Simulation summary

Compound & Symmetry & Case & Method & Remark & Theoretical energy gap [eV] & lab value \\
\hline
Ru2GeSi & P21 & +1.2% biaxial strain in the (010) plane & GW (G₀W₀@PBE) & doubtful & 0.20 & unstrained RuSi0.5Ge0.5 (alloy, P213): band gap = 0.2 eV (electrical transport) \\
Os$_4$O$_5$ & Cmcm & - & HSE06 & - & 0.00 & - \\